Calculated properties

[r2SCAN] TiMoSi2 in P21: cell volume per atom = 14.6 Å³/atom
[r2SCAN] ZrRu2O6 in Pmn21: cell volume per atom = 11.2 Å³/atom
[r2SCAN+U] tetragonal ZnMoF5 (zinc molybdenum fluoride) in I-4: cell volume per atom = 14.2 Å³/atom
[r2SCAN] monoclinic TaMgLaCaO6 in Pc: cell volume per atom = 12.3 Å³/atom
[r2SCAN+U+rVV10] tetragonal Ta2MoO7 (tantalum molybdenum oxide) in P4/mmm: cell volume per atom = 12.8 Å³/atom
[r2SCAN] olivine MnPO4: cell volume per atom = 11.5 Å³/atom
[r2SCAN] monoclinic NiNb2N4 (nickel niobium nitride) in C2/m: cell volume per atom = 12.0 Å³/atom
[r2SCAN+rVV10] rhombohedral AlNi6P2Se4 in R3m: cell volume per atom = 15.4 Å³/atom
[r2SCAN+rVV10] monoclinic AcSbS3 in P21/c: cell volume per atom = 26.3 Å³/atom
[r2SCAN+rVV10] hexagonal TaAgSb2Te6 in P63/mcm: cell volume per atom = 29.6 Å³/atom
[r2SCAN+rVV10] orthorhombic Ti2TaS5 (titanium tantalum sulfide) in Cmcm: cell volume per atom = 18.0 Å³/atom
[r2SCAN] rhombohedral ZrGe2N4 in R-3: cell volume per atom = 13.8 Å³/atom
[r2SCAN] monoclinic Cu2Al2O5 (copper aluminum oxide) in P2/c: cell volume per atom = 10.9 Å³/atom
[r2SCAN] monoclinic Ta4Nb2O15 (tantalum niobium oxide) in C2/m: cell volume per atom = 13.9 Å³/atom
[r2SCAN+rVV10] trigonal MgTe (magnesium telluride) in P-3m1: cell volume per atom = 30.7 Å³/atom; vs expt.: MgTe (P63mc): volume 33.00 Å³/atom (diffraction)
[r2SCAN+rVV10] AgZn3ScSe5 in P3m1: cell volume per atom = 22.2 Å³/atom
[r2SCAN] monoclinic AlRhZrO5 (aluminum rhodium zirconium oxide) in P21/c: cell volume per atom = 10.4 Å³/atom
[r2SCAN+rVV10] 1T-CoS2: cell volume per atom = 14.9 Å³/atom; vs expt.: CoS2 (Pa-3): volume 14.16 Å³/atom (295 K, diffraction)
[r2SCAN] cubic intermetallic Fe5CoGa2 in Pn-3m: cell volume per atom = 12.0 Å³/atom
[r2SCAN+rVV10] La2Co2S5 in P-4m2: cell volume per atom = 22.3 Å³/atom
[r2SCAN] monoclinic Al2TiO5 (aluminum titanium oxide) in C2/c: cell volume per atom = 9.2 Å³/atom
[r2SCAN0] Li2Ca2NdYF12 in C2: cell volume per atom = 12.8 Å³/atom
[r2SCAN+rVV10] monoclinic MgHg3O4 (magnesium mercury oxide) in C2: cell volume per atom = 14.1 Å³/atom
[HSE06] orthorhombic GeTcO4 in Cmmm: cell volume per atom = 10.1 Å³/atom
[r2SCAN] Zn2ZrO4 in Pbca: cell volume per atom = 12.2 Å³/atom
[r2SCAN+rVV10] orthorhombic Y2SnSe4 (yttrium tin selenide) in Pnma: cell volume per atom = 27.5 Å³/atom
[r2SCAN] tetragonal ZnTiN2 (zinc titanium nitride) in I-42d: cell volume per atom = 11.9 Å³/atom
[r2SCAN] tetragonal intermetallic ZrFe3Co8Al4 in I4/mmm: cell volume per atom = 11.9 Å³/atom
[B3LYP] MgTa2N4 in Fd-3m: cell volume per atom = 12.3 Å³/atom
[r2SCAN] tetragonal Be2SeS in I-42d: cell volume per atom = 15.8 Å³/atom
[r2SCAN+rVV10] monoclinic VPt2Sb3 (vanadium platinum antimonide) in P21/m: cell volume per atom = 21.0 Å³/atom
[r2SCAN+U+rVV10] orthorhombic Cr2Ru2O11 (chromium ruthenium oxide) in Pmmn: cell volume per atom = 12.9 Å³/atom